Computed values

SnSiGe₂ in P3m1 by LDA -> volume 24.7 Å³ per atom
Pb₄SnS₃Te₂ in I4mm by LDA -> volume 27.9 Å³ per atom
B2 AlRu by PBE -> volume 13.5 Å³ per atom; vs lab value: volume = 13.39 Å³/atom (diffraction)
Pd2HgAg in C2/m, -1% biaxial strain in the (010) plane by MACE-MPA-0 (machine-learned potential) -> volume 17.2 Å³ per atom
MoReS₃Se in P3m1, -1.5% [11̄00] uniaxial strain by PBE+D3(BJ) -> volume 17.4 Å³ per atom
B2AsSb in P3m1 by PBEsol -> volume 15.8 Å³ per atom
CSiGe₂ in R3m by PBE -> volume 17.0 Å³ per atom
AlCl₃ in R3̄c by vdW-DF-cx -> volume 19.8 Å³ per atom; vs lab value: AlCl3 (C2/m): volume = 22.09 Å³/atom (diffraction)
wurtzite-derived ZnSiN₂, (001)-plane biaxial strain: +1% by PBEsol+D3 -> volume 10.4 Å³ per atom
HfPtS₄ in P2/m, (100)-plane biaxial strain: +1.2% by rev-vdW-DF2 -> volume 20.6 Å³ per atom
cubic Ag₂O in Pn3̄m by PBEsol -> volume 17.4 Å³ per atom; vs lab value: volume = 17.98 Å³/atom (diffraction)
CdSCl in P2₁/m by PBE+D3(BJ) -> volume 22.3 Å³ per atom
ScTaP₂ in P3̄m1, (0001)-plane biaxial strain: +2% by PBEsol -> volume 17.4 Å³ per atom
AuVO₄ in C2/c by PBE+U -> volume 17.6 Å³ per atom
wurtzite ZnO in P6₃mc, at p = 10 GPa by PBEsol -> volume 11.1 Å³ per atom; vs lab value: ZnO (P63mc) at ambient pressure: volume = 11.90 Å³/atom (293 K, diffraction)
Sb3AlPAs3 in Pm by PET-OMAD-S (machine-learned potential) -> volume 23.0 Å³ per atom
rock-salt CdSe by r²SCAN -> volume 23.1 Å³ per atom; vs lab value: CdSe (P63mc): volume = 28.05 Å³/atom (diffraction)
ScMn₂Sb₂ in P3̄m1, (0001)-plane biaxial strain: +2.4% by MACE-MPA-0 (machine-learned potential) -> volume 22.3 Å³ per atom
Pb₄SeTe₃ in C2/m by LDA -> volume 31.6 Å³ per atom
W₂MoN₃ in P6̄m2 by PBEsol -> volume 10.1 Å³ per atom
Pb₂ZrTiO₆ in Amm2, +2% [100] uniaxial strain by PBEsol -> volume 13.5 Å³ per atom
θ-Al₂O₃, at p = 2.5 GPa by PBEsol -> volume 9.4 Å³ per atom; vs lab value: Al2O3 (C2/m) at ambient pressure: volume = 9.37 Å³/atom (diffraction)
orthorhombic NiGe, (001)-plane biaxial strain: -3.6% by PBE -> volume 13.6 Å³ per atom; vs lab value: unstrained NiGe (Pnma): volume = 13.40 Å³/atom (diffraction)
TaNbN₂ in P3̄m1, ordering with P3̄m1 symmetry, 25% of pairs unlike by PET-MAD-S 1.6 (machine-learned potential) -> volume 10.7 Å³ per atom
LaSb2NiO6 in R3, at 7.5 GPa by PBEsol -> volume 12.6 Å³ per atom
MgZnSSe in P3m1, (0001)-plane biaxial strain: +2.4% by PBE -> volume 24.7 Å³ per atom
Ba₂GeO₄ in Pnma by PBEsol -> volume 16.6 Å³ per atom
La3FeAl2O9 in Cmmm, +3% biaxial strain in the (001) plane by MACE-MPA-0 (machine-learned potential) -> volume 11.9 Å³ per atom
HfNbTi₂Si₄ in Pmmm, at p = 4 GPa by PBE -> volume 15.3 Å³ per atom
SiO₂ in I4̄m2, (100)-plane biaxial strain: +1.5% by Vashishta (force field) -> volume 21.0 Å³ per atom; vs lab value: unstrained SiO2 (P3221): volume = 12.56 Å³/atom (diffraction)
Co₃Ni₄Cu in P4mm, +2% [100] uniaxial strain by EAM (force field) -> volume 11.2 Å³ per atom
Ti₂Ni₂GeSi in P2₁/m, (010)-plane biaxial strain: -1% by r²SCAN -> volume 13.2 Å³ per atom